Simulation summary

ZnAl6SiN8 [Pm], -0.75% biaxial strain in the (010) plane by PET-OMat-S (machine-learned potential) => volume 10.5 Å³/atom
In$_{2}$O$_{3}$ (indium(III) oxide) [C2/m], +2% biaxial strain in the (100) plane by PBEsol (remark: doubtful) => hole mass (harmonic mean over directions) 2.308 m_e
fluorite CdF2 [Fm-3m], -1% biaxial strain in the (111) plane by PBE0@PBE => calculated smallest direct gap 6.294 eV; vs observed: unstrained CdF2 (Fm-3m): smallest direct gap = 8.7 eV
AgCuCl$_{2}$ [P3m1], +2.4% biaxial strain in the (0001) plane by GFN1-xTB (tight binding) (remark: without LO-TO splitting) => top optical phonon 253 cm-1
Ga$_{4}$PN$_{3}$ [P-43m], at 15 GPa by r2SCANh => calculated smallest direct gap 0.731 eV
YScInN$_{3}$ [C2/m], C2/m order with 57% unlike pairs by PET-OMAD-S (machine-learned potential) => energy of formation -1.23 eV/atom
Sc$_{2}$ZnPb [P4/mmm], +4.5% uniaxial strain along [100], other dimensions held by PBEsol => density of states within about 0.2 eV of the Fermi level 0.726 states/eV per atom, mean Fermi velocity 3.085 10⁵ m/s, energy relative to the unstrained cell 9.205 meV/atom, uniaxial stress, positive in tension 2.938 GPa
3C-silicon carbide by PBE+D3 (remark: doubtful: it includes the strain energy of another functional's geometry) => energy relative to the P3m1 structure -0.59 meV/atom
β-cristobalite silicon dioxide [I-42d], +1.5% biaxial strain in the (001) plane, other dimensions held by LDA => calculated smallest direct gap 5.721 eV; vs observed: unstrained SiO2 (P42/mnm): optical gap = 8.75 eV (single crystal, 290 K, optical absorption threshold)
LuBr$_{2}$ [Fm-3m] by PBEsol => density 7.108 g/cm³, mean distance to the nearest neighbour 2.939 Å, lattice constant a 6.788 Å, mean distance from the Br site to its 4 nearest neighbours 2.939 Å
trigonal Te [P3121], -2.25% uniaxial strain along [11-20] by PBEsol => volume 31.7 Å³/atom; vs observed: unstrained Te (P3121): volume = 34.00 Å³/atom (diffraction)
SrSiN$_{2}$ [P-6m2] by optB88-vdW (remark: doubtful: it includes the strain energy of another functional's geometry) => energy of formation 0.84 eV/atom